SnGe2O6 [C222] / r²SCAN / average electron effective mass 0.41 m₀
PtTe2 [P-3m1], +2% biaxial strain in the (10-10) plane, other dimensions held / PBE+D3(BJ) / ⟨dNN⟩ 2.712 Å / shortest Te–neighbor distance in the first coordination shell 2.712 Å / first-shell Te bond distance (max.) 2.728 Å
Mg4HfSiO8 [C2/m] / r²SCAN / shortest Si–neighbor distance in the first coordination shell 1.783 Å / first-shell Si bond distance (max.) 1.887 Å
Al2AsSb [R3m] / PET-OMAD-S (machine-learned potential) / mean atomic volume 26 Å³/atom
stishovite (SiO2) [P42/mnm] / GGA-PBEsol / density ρ 4.253 g cm⁻³ / ⟨dNN⟩ 1.763 Å / a-axis length 4.188 Å / unit-cell edge length c 2.676 Å / avg. NN distance at the Si site (6 neighbors) 1.780 Å [observed: density = 4.285 g/cm³ (stishovite, 296 K, X-ray diffraction), a = 4.18 Å (stishovite, 296 K, X-ray diffraction)]
Al3NSb2 [I-4m2] / GGA-PBE (remark: doubtful: the cell is unstable against strain in DFT) / single-crystal elastic constant C11 62.71 GPa / single-crystal elastic constant C12 96.23 GPa / single-crystal elastic constant C13 54.98 GPa / single-crystal elastic constant C33 74.87 GPa / single-crystal elastic constant C44 30.54 GPa
GeSb2Se4 [I-4m2] / GGA-PBEsol / formation energy -0.2 eV atom⁻¹
InAgSi2O6 [I-42m], at 4 GPa / WC / calculated VBM–CBM gap 0.2 eV
InAlO3 [P63/mmc], at a pressure of 3 GPa / GGA-PBE / average electron effective mass 0.28 m₀
Hg2STe [P3m1] / PBE+D3(BJ) / min. optical phonon freq. at Γ (imag. as negative) 10.44 cm⁻¹
NbWS2Se2, sheet, +4.5% biaxial strain in its plane / GGA-PBE (remark: doubtful) / work function 5.9 eV
LaYTe6, 2D form, biaxial strain ε∥ = +3% / GGA-PBEsol / ⟨dNN⟩ 3.176 Å / thickness excluding van der Waals radii 9.025 Å / shortest Y–neighbor distance in the first coordination shell 3.156 Å / first-shell Y bond distance (max.) 3.279 Å
Ga3Al2BN6 [Cm] / optB88-vdW (remark: doubtful: it includes the strain energy of another functional's geometry) / formation energy -0.9 eV atom⁻¹
A-type Y2O3 [P-3m1] / PET-OMat-S+D3(BJ) (machine-learned potential) / compression modulus 146 GPa [observed: Y2O3 (Ia-3): bulk modulus = 145 GPa]
ScCu2GaO4 [P-31m] / MACE-MPA-0 (machine-learned potential) / G_Hill 47.23 GPa / modulus of elasticity (Hill average) 126.6 GPa / maximum zone-centre phonon frequency ω_max of the modelled cell 702.2 cm⁻¹ / energy relative to the P-3m1 ordering 8.220 meV atom⁻¹ / Voigt-Reuss-Hill Poisson ratio ν_VRH 0.340 / isotropic aggregate VP 6.155 km/s
SiZrN2 [P4/mmm] / PET-OMAD-S (machine-learned potential) / min. optical phonon freq. at Γ (imag. as negative) -352.4 cm⁻¹
Li2CoMn3O8 [R3m], +1% biaxial strain in the (0001) plane, other dimensions held / PBEsol+U / net magnetization 0.4 μB/atom
wurtzite GaP [P63mc] / GGA-PBE (remark: without LO-TO splitting) / highest Γ-point phonon frequency 354 cm⁻¹ [observed: GaP (zinc blende, F-43m): highest zone-centre phonon = 367 cm⁻¹ (Raman spectroscopy)]
PtNiGeSi [P21/m], -1.5% equibiaxial strain in (100) / GGA-PBE / a-axis length 5.579 Å / length of lattice vector b 3.498 Å / unit-cell edge length c 5.905 Å / density ρ 10.21 g cm⁻³ / ⟨dNN⟩ 2.355 Å / shortest Si–neighbor distance in the first coordination shell 2.280 Å
Ta4Mo2RuCo [R-3m] / MACE-MPA-0 (machine-learned potential) (remark: without LO-TO splitting) / highest Γ-point phonon frequency 231 cm⁻¹
HfZr3O8 [P-4m2], -3% equibiaxial strain in (001) / GGA-PBEsol / perpendicular strain ε⊥ along the (001) normal 1.543 %
Ag7In3 [P3m1], -1.5% equibiaxial strain in (0001) / LDA / density of states within about 0.2 eV of the Fermi energy 0.305 states/eV per atom / average in-plane normal stress (+ tensile, − compressive) -2.985 GPa
ferruccite (NaBF4), +1% equibiaxial strain in (001) / HSE06@PBE / calculated smallest valence-to-conduction band gap at the same k-point 10.23 eV
ThPd [Pnma] / SevenNet-0 (machine-learned potential) / mean atomic volume 25 Å³/atom [observed: volume = 24.25 Å³/atom (diffraction)]
HfZr3CN3 [R3m], +0.5% strain applied along the [1-100] axis / PET-OMat-S (machine-learned potential) / strain energy 0.300 meV atom⁻¹ / uniaxial stress (tension positive) 1.617 GPa
La2BiSb3 [Aem2] / GGA-PBEsol / calculated VBM–CBM gap 0.0 eV
SnWTe8 [P422] / PET-OMat-S (machine-learned potential) / formation energy 0.0 eV atom⁻¹
β′-CuZn, -3.6% biaxial (110) strain at constant perpendicular cell length / GGA-PBEsol / calculated VBM–CBM gap 0.0 eV [observed: unstrained CuZn (Pm-3m): band gap = 0 eV (metallic, no gap)]
MgH2TeO5 [C2/c] / r²SCAN / mean atomic volume 12 Å³/atom
ZnSiO3 [R-3], keeping the ZnGeO3 lattice / GGA-PBE / ⟨dNN⟩ 1.896 Å / avg. NN distance at the Si site (6 neighbors) 1.865 Å
KBaSnBiO6 [F-43m], at a pressure of 12 GPa / mBJ / calculated smallest valence-to-conduction band gap at the same k-point 0.264 eV
Fe2Si [P63/mmc], at a pressure of 1.5 GPa / MACE-MPA-0 (machine-learned potential) / mean atomic volume 11 Å³/atom